At the DFT (r2SCAN) level, Ir11Ni [P-6m2, hexagonal] shows a D(E) averaged from about 0.4 eV below to about 0.4 eV above E_F of 1.202 states/eV per atom.
At the PW91 level, rutile tin dioxide (+0.75% axial strain in the [100] direction) shows a volume per atom of 12.6 Å³ per atom. When unstrained SnO2 (P42/mnm) is measured, the volume is 11.92 Å³/atom (diffraction).
According to CHGNet 0.3.0 (machine-learned potential), InGaAs2 [R-3m] (remark: without LO-TO splitting) has a highest phonon wavenumber at q = 0 (without LO–TO splitting) of 101 cm^-1.
At the DFT-PBEsol level, ordered W0.5Mo0.5Si2 [P2, monoclinic] ((010) in-plane biaxial strain of -0.8%) shows an energy difference ΔE with respect to the unstrained lattice of 2.970 meV per atom and an avg. in-plane stress (+ = tension) of -4.411 GPa.
At the DFT-PBEsol level, Fe4Co2PtNi [Amm2, orthorhombic] (-1.2% axial strain in the [100] direction) shows an a-axis lattice constant of 2.673 Å, a b of 5.655 Å, a unit-cell edge length c of 12.18 Å, a ρ of 10.73 g/cm3, a mean nearest-neighbor separation of 2.421 Å and a shortest Co–neighbor distance in the first coordination shell of 2.386 Å.
At the DFT (r2SCAN) level, NiSi2 [Fm-3m] shows a volume per atom of 13.1 Å³ per atom. Measurements on it find a volume of 13.17 Å³/atom (diffraction).
According to DFT-PBE, Li3La [Pm-3m, cubic] has a volume per atom of 27.2 Å³ per atom.
At the DFT-PBEsol level, CsCl-type AgLa [Pm-3m] shows a D(E) averaged from about 0.2 eV below to about 0.2 eV above E_F of 1.056 states/eV per atom, a mean Fermi speed of 4.815 10⁵ m/s, a free-carrier plasma energy averaged over all directions of 5.428 eV and a mean ρ_0 × λ over crystal directions of 9.655 10⁻¹⁶ Ω m².
According to DFT (r2SCAN), RuO4 [C2/c] (+0.75% biaxial strain in the (100) plane) (remark: doubtful) has a hole effective mass (harmonic mean over directions) of 4.338 m0.
At the RPBE level, a sheet of MgPbO2 (-3% biaxial strain in its plane) (remark: doubtful) shows a VBM depth below vacuum of 3.79 eV.
According to SevenNet-0 (machine-learned potential), InGaAlN3 [I4mm, tetragonal] has a lowest ω_opt(Γ) (< 0 if imaginary) of 87.87 cm^-1.
According to DFT-PBEsol, GeSiO4 [C2] has a m_e* of 0.57 m0.
At the MACE-MPA-0 (machine-learned potential) level, RuAl2 [I4/mmm, tetragonal] (under 4 GPa) shows a volume per atom of 13.5 Å³ per atom.
At the DFT-PBE level, HfMn4P2 [Pmn2_1, orthorhombic] shows a maximum spin magnetic moment on a single atom of 1.000 μB.
At the HSE06@PBE level, ordered AlSe0.5S0.5 [P-3m1, trigonal] (fixed Ga2SeS cell) shows a calculated direct gap E_g,dir of 3.015 eV.
At the DFT (LDA) level, SiMoN2Br4 [Amm2] shows a hole effective mass (harmonic mean over directions) of 0.918 m0.
According to DFT-PBEsol, Li2MgMnPd4 [R-3m, rhombohedral] ((0001) in-plane biaxial strain of -1.2%) has an a-axis lattice constant of 4.228 Å, a unit-cell edge length c of 21.18 Å, a ρ of 7.885 g/cm3, a mean nearest-neighbor separation of 2.591 Å, a shortest Mg–neighbor distance in the first coordination shell of 2.612 Å and a longest Mg–X distance (X = first-shell neighbor) of 2.669 Å.
According to WC, Ba3HfTi2O9 [Pmm2] (+1.6% biaxial strain in the (001) plane) has a m_e* of 0.76 m0.
At the PBE+D3(BJ) level, Ag3In4 [I4/mmm] (-3% biaxial strain in the (001) plane) shows a D(E) averaged from about 0.2 eV below to about 0.2 eV above E_F of 0.320 states/eV per atom.
According to MACE-MPA-0 (machine-learned potential), CuPt-ordered GaAs0.5Sb0.5 (-1.5% axial strain in the [0001] direction) has an energy difference ΔE with respect to the unstrained lattice of 1.743 meV per atom and a uniaxial normal stress (compression negative) of -1.393 GPa.
At the DFT-PBE level, Fe2CoNi [Pmmm, orthorhombic] ((001) in-plane biaxial strain of +2%) shows a magnetic moment per atom of 1.72 μB/atom.
According to DFT-PBEsol, Sc3AlO6 [R-3] has a calculated direct gap E_g,dir of 4.183 eV.
At the WC level, Y2Sc2InN5 [R3m, rhombohedral] shows a calculated direct gap E_g,dir of 1.149 eV.
According to DFT (r2SCAN), NbZr2O6 [P-3m1, trigonal] has a volume per atom of 10.7 Å³ per atom.